Crystal; Space group; System; experiment; Theory; Remark; Result
Li2Mg2Ag5(010); #2; -; -; DFT (r2SCAN); -; E_vac − EF 3.23 eV
LiTa2N3; #193; -; -; DFT (r2SCAN); -; V/N 10.1 Å^3/atom
γ-TiAl; -; -; TiAl (γ, P4/mmm): shear modulus 75.7 GPa (298 K), Young's modulus 175 GPa; r2SCAN+rVV10; -; "G-modulus 78 GPa; elastic modulus (E) 192 GPa"
LiAg14In; #139; -; -; DFT (r2SCAN); -; V/N 17.4 Å^3/atom
HfReSi(11-21); #189; -; -; the study of adsorption in HSE06 (starting from r2SCAN's structures); on one of two sides that nearly tie; ΔE_H* (HSE06) -1.428 eV
Rb12O5F2; C2/m; -; -; DFT (r2SCAN); -; "mass density 3.79 g cm⁻³; decomposition energy (negative if stable) 48 meV per atom; atomization energy per atom 2.71 eV/atom"
ScZr3N; #221; Co(i); -; DFT (r2SCAN); -; "binding energy of a single interstitial Co atom -0.64 eV; ΔV on adding one Co atom -0.1 Å3; total magnetic moment of the cell with one extra Co atom relative to the pristine cell 0.00 μ_B"
MoBe3Cd4Sn8P16; #82; -; -; DFT (r2SCAN); -; ΔHf -0.15 eV/atom
Nb3Al2C; #213; -; -; DFT (r2SCAN); -; bulk elastic modulus 199 GPa
CIPS (CuInP2S6); #9; (113) surface; -; DFT (r2SCAN); perhaps lowered by a distortion; surface energy 0.29 J m⁻²
La2IrCu3; #69; -; -; DFT (r2SCAN); -; "mass density 8.77 g cm⁻³; decomposition energy (negative if stable) 35 meV per atom; atomization energy per atom 4.79 eV/atom; Fermi-level density of states 0.57 per eV per atom"
TlV4O10; C2/m; -; -; r2SCAN+U; -; ΔHf -2.23 eV/atom
Cu2HgSiTe2Se2; C2; -; -; r2SCAN+rVV10; -; bulk elastic modulus 63 GPa
chalcopyrite AgAlS2; -; -; band gap 3.19 eV (single crystal, 300 K, thermoreflectance); hybrid DFT (HSE06); -; theoretical VBM–CBM gap 3.17 eV
RbAg4Sb2(11-20); #166; -; -; DFT (r2SCAN); -; surface energy 0.54 J m⁻²
K5CuSb2; #166; -; -; DFT (r2SCAN); -; ΔHf -0.49 eV/atom
Mn3Fe2Ge3; #193; -; -; DFT (r2SCAN); -; "maximum local moment m_max 3.45 μ_B; magnetization 1.55 T; magnitude of the spin polarization at the Fermi level 34 %; E(lowest non-FM order) − E(FM) 34 meV per magnetic atom"
TiIrSi; #62; -; -; RPBE; −2.44 eV on another face; RPBE adsorption energy of S -1.95 eV
La3Pd4Si4; #71; -; -; DFT (r2SCAN); -; total magnetic moment per atom 0.00 Bohr magnetons per atom
Mg2Cr3SbS8; #166; -; -; DFT (r2SCAN); -; total magnetic moment per atom 0.00 Bohr magnetons per atom
NdZnGe; P63/mmc; -; -; DFT (r2SCAN); -; V/N 21.8 Å^3/atom
CsRhP; P4/nmm; -; -; vdW-DF3-opt2; -; total magnetic moment per atom 0.00 Bohr magnetons per atom
Ag2Ta4O11; #167; -; -; an optimally tuned hybrid (PBE-based); -; "tuned short-range exact-exchange mixing parameter 46.3 %; ⟨r²⟩ − ⟨r⟩² of the Wannier function used for tuning 0.69 Å²"
CaCuN; #131; -; -; hybrid DFT (HSE06); -; theoretical minimum vertical gap between the valence and conduction bands 1.43 eV
Cs2PtC2H2; C2/m; -; -; DFT (r2SCAN); -; V/N 21.9 Å^3/atom
ordered Zr0.5Ti0.5As; #123; -; -; DFT (r2SCAN); -; "maximum local moment m_max 0.85 μ_B; magnetization 0.00 T; magnitude of the spin polarization at the Fermi level 0.00 %; E(lowest non-FM order) − E(FM) -60 meV per magnetic atom"
GaSn2Bi(11-26); #160; -; -; r2SCAN+rVV10; -; surface energy 0.64 J m⁻²
Ga2Se3; R-3m; -; -; r2SCAN+D4; -; "mass density 5.73 g cm⁻³; decomposition energy (negative if stable) 169 meV per atom"
Tm2TiO5; #62; Zr(i); -; the study of a defect in HSE06 (with r2SCAN's lattice and size correction); 4f levels left out; "donor ionisation energy EC − ED calculated with HSE06 0.77 eV; deepest defect level from the nearest band edge (HSE06) 1.96 eV"
Mn3Ru2Si3(10-11); #193; -; -; DFT (r2SCAN); -; E_vac − EF 4.61 eV
pyrite-type MgTe2; -; -; -; DFT (r2SCAN); -; total magnetic moment per atom 0.00 Bohr magnetons per atom
CeGeO4; #141; -; -; hybrid DFT (HSE06); without LO-TO splitting; highest Γ-point phonon frequency 847 1/cm